Simulation summary

At the DFT (PBEsol) level, InScN<sub>2</sub> [P3m1, no. 156] shows a cell volume per atom of 13.9 Å³ per atom.

According to GW (G0W0@r2SCAN), gallium(II) selenide [Pnnm, no. 58] has a computed band gap E<sub>g</sub> of 1.88 eV. When GaSe (phase not stated) is measured, the band gap is 2.02 eV.

At the DFT-LDA level, SrIn [P6<sub>3</sub>/mmc, no. 194] (remark: doubtful: it includes the strain energy of another functional's geometry) shows an enthalpy of formation of -0.28 eV atom⁻¹.

According to SCAN, MgHf<sub>2</sub>B<sub>6</sub> [P6/mmm, no. 191] (remark: doubtful: it includes the strain energy of another functional's geometry) has an enthalpy of formation of -0.72 eV atom⁻¹.

According to r2SCAN meta-GGA, Ti<sub>3</sub>MoRu<sub>2</sub> [P4/mmm, no. 123] has a cell volume per atom of 14.9 Å³ per atom.

At the RPA@r2SCAN level, CdI2-type silicon disulfide [P-3m1, no. 164] shows an enthalpy of formation of -0.79 eV atom⁻¹. In experiments on SiS2 (Ibam), the formation enthalpy is -0.8658 eV/atom (298 K).

According to PET-OMAD-S+D3(BJ) (machine-learned potential), wurtzite ZnS [P63mc] (+3.6% shear strain between [1-100] and [11-20]) has a ΔE vs. the undeformed cell of 2.500 meV atom⁻¹ and a shear stress component of 1.194 GPa.

At the evGW0@PBEsol level, K2BiSbO4 [C2] shows a computed min. direct gap of 3.128 eV.

According to TASK, HgGaCl<sub>4</sub> [P-1, no. 2] has a computed min. direct gap of 3.893 eV.

According to HSE06 hybrid DFT, YPo [P6<sub>3</sub>/mmc, no. 194] has an elastic stiffness constant C<sub>33</sub> of 90.98 GPa, an elastic stiffness constant C<sub>44</sub> of 30.54 GPa, a ν (Hill average) of 0.305, a longitudinal wave speed c<sub>L</sub> in a polycrystal of 3.400 km s⁻¹, a polycrystalline transverse sound velocity of 1.802 km s⁻¹ and an elastic-constant Debye temperature T<sub>D</sub> of 189.8 K.

According to HSE06 hybrid DFT, Mg<sub>3</sub>Cu<sub>4</sub>Ga [I4/mmm, no. 139] has a softest optical mode frequency at q = 0 (negative if unstable) of 59.22 1/cm.

According to DFT (PBEsol), BiHfSr2O6 [P2_1/c] has an enthalpy of formation of -2.67 eV atom⁻¹.

According to AM05, HfNi<sub>4</sub>Li [F-43m, no. 216] has a cell volume per atom of 12.3 Å³ per atom.

According to PBEsol+DMFT, FePd<sub>2</sub>Ag [P4/mmm, no. 123] has a highest long-lived on-site d-electron moment in the paramagnetic (PM) phase of 2.851 μB and a largest instantaneous d-electron local moment of 2.984 μB.

At the r2SCAN meta-GGA level, Hf4Fe4Cu2Rh2AlIn3 [Fmm2] (remark: not the ground state) shows a mass density of 10.80 g/cm^3, an average nearest-neighbor distance of 2.671 angstrom, a unit-cell parameter a of 8.893 angstrom, a b-axis lattice constant of 8.920 angstrom, a lattice parameter c of 12.73 angstrom and an avg. NN distance at the Cu site (14 neighbors) of 2.918 angstrom.

At the PET-MAD-S 1.6 (machine-learned potential) level, CuSn<sub>2</sub> [Fm-3m, no. 225] shows a longitudinal wave speed c<sub>L</sub> in a polycrystal of 3.269 km s⁻¹, a polycrystalline transverse sound velocity of 0.973 km s⁻¹ and an elastic-constant Debye temperature T<sub>D</sub> of 117.0 K.

According to PBEsol+SOC, CsPrS<sub>2</sub> [R-3m, no. 166] (under an applied pressure of 1 GPa) has a magnetization M of 0.49 μB/atom.

According to r2SCAN meta-GGA, zinc hexafluorogermanate [P-31c, no. 163] has a computed band gap E<sub>g</sub> of 5.34 eV.

At the DFT (PBEsol) level, Na<sub>2</sub>K<sub>2</sub>ZnBi<sub>2</sub> [R-3m, no. 166] shows a cell volume per atom of 39.1 Å³ per atom.

According to r2SCAN meta-GGA, CaMn2P2 [I4/mmm] has a density of states within about 0.2 eV of the Fermi energy of 0.504 states/eV per atom, a degree of spin polarisation around E<sub>F</sub> of -42.75 % and a largest atomic spin magnetic moment of 1.534 μB. In experiments on CaMn2P2 (P-3m1), the ordered moment is 4.2 μB (for Mn, give or take 0.5, at a low temperature, by neutron diffraction, on a single crystal).

According to HSE06+D3, C<sub>4</sub>H<sub>5</sub>N<sub>3</sub>O<sub>2</sub> [P1, no. 1] (uniaxial strain ∥ [100]: +1.5%) has a cell volume per atom of 9.6 Å³ per atom. When unstrained C4H5N3O2 (P1) is measured, the volume is 9.69 Å³/atom (105 K, diffraction).

At the DFT-LDA level, CuNi<sub>2</sub>Se<sub>4</sub> [C2/m, no. 12] (lattice parameters set to CuFe<sub>2</sub>Se<sub>4</sub> values) shows a density of states within about 0.2 eV of the Fermi energy of 0.657 states/eV per atom.

At the M08-SO level, CdSnSi2O7 [C2] shows an energy at which optical absorption first reaches 10 per micrometre of 9.222 eV, a power reflection coefficient at 589 nm of 5.097 %, a 589 nm refractive index of 1.583, an extinction coefficient κ (λ = 589 nm) of 0.000, a 193 nm refractive index of 1.678 and an extinction coefficient κ (λ = 193 nm) of 0.000.

According to DFT-LDA, C<sub>6</sub>H<sub>10</sub>F<sub>6</sub>N<sub>2</sub>Si [P2/c, no. 13] (under an applied pressure of 8 GPa) has a computed band gap E<sub>g</sub> of 3.82 eV.

According to r2SCAN+D3(BJ), C12H12Br2Cl2AuN2 [P-1] (-1.2% uniaxial strain along [100]) has a cell volume per atom of 12.3 Å³ per atom.

At the HSE06+D3(BJ) level, C<sub>2</sub>H<sub>3</sub>AuClN [P2<sub>1</sub>/m, no. 11] (under an applied pressure of 0.5 GPa) shows a computed band gap E<sub>g</sub> of 4.42 eV.

According to HSE06 hybrid DFT, PbSi<sub>4</sub>O<sub>9</sub> [C2, no. 5] has an enthalpy of formation of -2.59 eV atom⁻¹.

At the DFT (PBEsol) level, Mo<sub>3</sub>Ga<sub>2</sub> [P4/mbm, no. 127] (remark: without LO-TO splitting) shows a highest optical phonon frequency at Γ of 332 1/cm.

According to MACE-MPA-0 (machine-learned potential), Sc<sub>2</sub>Cd [I4/mmm, no. 139] has an enthalpy of formation of -0.18 eV atom⁻¹.

At the HSE06+D3 level, SbSe<sub>2</sub> [C2, no. 5] shows a mass density of 5.620 g/cm^3, an average nearest-neighbor distance of 2.503 angstrom, a unit-cell parameter a of 16.20 angstrom, a b-axis lattice constant of 4.048 angstrom, a lattice parameter c of 12.34 angstrom and a ∠(a, c) of the conventional cell of 125.2 °.

According to r2SCAN meta-GGA, Ba<sub>2</sub>SrPbS<sub>4</sub> [P2/m, no. 10] has a bulk elastic modulus of 49 GPa.

According to SevenNet-0 (machine-learned potential), Sn<sub>3</sub>AsO<sub>4</sub>F<sub>3</sub> [R3, no. 146] has a VRH shear modulus G of 9.78 GPa, an E<sub>Hill</sub> of 21.79 GPa, a ν (Hill average) of 0.114, a longitudinal wave speed c<sub>L</sub> in a polycrystal of 2.312 km s⁻¹, a polycrystalline transverse sound velocity of 1.526 km s⁻¹ and an elastic-constant Debye temperature T<sub>D</sub> of 183.7 K.